{"formula": "In4C3", "sg": "R-3m, No. 166", "xc": "PBEsol", "average DOS within approximately ±0.2 eV of the Fermi level [states/eV per atom]": 0.049, "G_VRH [GPa]": 55.91, "Young's modulus (Voigt–Reuss–Hill average) [GPa]": 142.9, "elastic stiffness constant C11 [GPa]": 200.2, "elastic stiffness constant C12 [GPa]": 92.83, "elastic stiffness constant C13 [GPa]": 55.72}
{"formula": "MoY3O6", "sg": "R-3, No. 148", "xc": "LAK", "total magnetic moment per atom [Bohr magnetons per atom]": 0.30}
{"formula": "Zn3HgSe3Te", "sg": "P3m1, No. 156", "xc": "AM05", "calculated band gap [eV]": 0.00}
{"formula": "SrCaNI", "sg": "R3m", "xc": "PBEsol", "average volume per atom [Å3/atom]": 24.1}
{"formula": "W2CuPt", "sg": "P4/mmm", "xc": "PET-MAD-S 1.6 (machine-learned potential)", "formation enthalpy [eV/atom]": 0.09}
{"formula": "Au3Ag", "sg": "Fmmm", "xc": "r2SCAN", "average volume per atom [Å3/atom]": 17.4}
{"formula": "Ru2CuZn", "sg": "P4mm", "xc": "PET-MAD-S 1.6 (machine-learned potential)", "average volume per atom [Å3/atom]": 13.1}
{"formula": "AlB2-type MgB2", "sg": "P6/mmm", "case": "+1.5% uniaxial strain along [11-20]", "xc": "PBEsol", "calculated band gap [eV]": 0.00, "lab value": "unstrained MgB2 (P6/mmm): band gap 0 eV (a metal, no gap)"}
{"formula": "MoSi2-type Ti2Pd", "sg": "I4/mmm", "xc": "rev-vdW-DF2", "average DOS within approximately ±0.2 eV of the Fermi level [states/eV per atom]": 0.638, "Fermi velocity averaged over the Fermi surface [10⁵ m/s]": 4.069}
{"formula": "Ge4RuP4", "sg": "P1", "xc": "PBEsol", "lowest zone-center optical phonon frequency (negative if imaginary) [cm^-1]": 128.7}
{"formula": "LaPd2As2", "sg": "Fmmm", "xc": "HSE06", "calculated band gap [eV]": 0.00, "lab value": "LaPd2As2 (ThCr2Si2 type, collapsed tetragonal, I4/mmm): band gap 0 eV (a metal, no gap)"}
{"formula": "ordered Be2Si0.5Ge0.5", "sg": "R-3m, No. 166", "xc": "PBEsol", "elastic stiffness constant C33 [GPa]": 196.2, "elastic stiffness constant C44 [GPa]": 43.42, "isotropic Poisson ratio (VRH)": 0.288, "longitudinal acoustic velocity (polycrystalline average) [km s⁻¹]": 7.355, "aggregate shear-wave velocity VS [km s⁻¹]": 4.010, "Debye characteristic temperature from elastic data [K]": 575.1}
{"formula": "MgO (magnesium monoxide)", "sg": "P42/mnm, No. 136", "xc": "LDA", "calculated band gap [eV]": 3.53, "lab value": "MgO (Fm-3m): band gap 7.7 eV (approximate)"}
{"formula": "InPd7", "sg": "I4/mmm, No. 139", "case": "+1% uniaxial strain along [100]", "xc": "HSE06", "lowest zone-center optical phonon frequency (negative if imaginary) [cm^-1]": 90.07}
{"formula": "V3C", "sg": "Cmcm", "xc": "HSE12s", "calculated band gap [eV]": 0.00}
{"formula": "ordered AlP0.75As0.25", "sg": "Pmm2, No. 25", "xc": "r2SCAN", "lowest zone-center optical phonon frequency (negative if imaginary) [cm^-1]": 107.0, "directionally averaged lattice thermal conductivity κL at 300 K [W/(m K)]": 52.30, "mean phonon thermal conductivity κph at 300 K, excluding phonon-isotope scattering [W/(m K)]": 52.30}